Simulation summary

Within optB88-vdW, Al6N5As [R3] (-0.5% biaxial strain in the (0001) plane) is found to have a calculated smallest direct gap of 2.342 eV.
Within rVV10, Kr (krypton) [P63/mmc] (-1% uniaxial deformation along [1-100]) is found to have a calculated smallest direct gap of 6.760 eV. Measurements on unstrained Kr (Fm-3m) find an optical gap of 10.17 eV (n=1 exciton in vacuum-ultraviolet absorption).